DFT results

compound	space group	case	functional	remark	result	experiment
Hf2SSe3	Pm	-	LC-ωPBE	-	calculated smallest direct gap 5.833 eV	Hf2SSe3 (alloy, P-3m1): band gap 1.35 eV (300 K, optical absorption edge)
orthorhombic CBrN	Imm2, orthorhombic	-	EV93	-	calculated smallest direct gap 5.495 eV	-
Sn2PtS6	-	isolated sheet	HSEsol	-	calculated smallest direct gap 2.751 eV	-
monoclinic Pt2Ge2TeSe	P21, monoclinic	-2% [010] uniaxial strain	r²SCAN	-	calculated smallest direct gap 0.867 eV	-
monoclinic GeSn2S4Se2	C2/m, monoclinic	constrained to the HfSn2S4Se2 lattice	LDA	-	calculated smallest direct gap 0.812 eV	-
monoclinic C3H6WN2O6	P21/m, monoclinic	-	HSE06	-	calculated smallest direct gap 4.947 eV	-
Y6WO12	R-3	at 8 GPa	mBJ	-	calculated smallest direct gap 3.980 eV	-
orthorhombic WS3	Pbcn, orthorhombic	at 0.5 gigapascals	HSE06+D3(BJ)	-	calculated smallest direct gap 1.303 eV	-
C6H12N2S4	P-1	at 4 GPa	HISS	-	calculated smallest direct gap 1.252 eV; hole mass (harmonic mean over directions) 1.165 m_e	-
triclinic Sc2SnTeSe4	P1, triclinic	-	HSE06	-	calculated smallest direct gap 1.647 eV	-
orthorhombic InGa4Sb5	Imm2, orthorhombic	constrained to the InAl4Sb5 lattice	GW (G₀W₀@r²SCAN)	-	calculated smallest direct gap 0.600 eV	-
monoclinic AuBiTe	C2/c, monoclinic	-	HSE06	-	calculated smallest direct gap 0.827 eV	-
CuAu-ordered InGaP2	P-4m2, tetragonal	constrained to the InAlP2 lattice	PBEsol	-	calculated smallest direct gap 0.886 eV	unstrained InGaP2 (alloy, F-43m): band gap 1.9 eV (295 K)
Ti2ZrSnS8	P2/m	-	PBE0	-	calculated smallest direct gap 1.875 eV	-
tetragonal Ge2SiN4	I-42d, tetragonal	-1% [001] uniaxial strain	PBEsol	-	calculated smallest direct gap 2.670 eV	-
orthorhombic BeSiN2	-	-	HSE06@PBE	-	calculated smallest direct gap 6.681 eV	-
triclinic C18H14O2S2	P-1, triclinic	at 1 gigapascals	rVV10	-	calculated smallest direct gap 1.011 eV	-
RuAg2O2F4	C2/m	-2% biaxial strain in the (010) plane	TPSSh	-	calculated smallest direct gap 1.735 eV	-
trigonal InAl5As3P3	P3m1, trigonal	-	HSE06	-	calculated smallest direct gap 2.049 eV	-
monoclinic Li2CdGeSe3Te	Cm, monoclinic	-	evGW0@PBEsol	-	calculated smallest direct gap 2.192 eV	-
orthorhombic BaAu2HfSe4	I222, orthorhombic	-	LMBJ	-	calculated smallest direct gap 1.554 eV	-
triclinic C20H16Br2	P-1, triclinic	at 6 gigapascals	HSE06+D3	-	calculated smallest direct gap 4.002 eV; hole mass (harmonic mean over directions) 1.921 m_e	-
rhombohedral Pb2CdSnTe4	R-3m, rhombohedral	-	WC	doubtful: the gap is so narrow that the bands may be crossed or inverted	calculated smallest direct gap 0.498 eV	-
triclinic C3H6N8	P-1, triclinic	at 1 gigapascals	DSH	-	calculated smallest direct gap 6.954 eV	-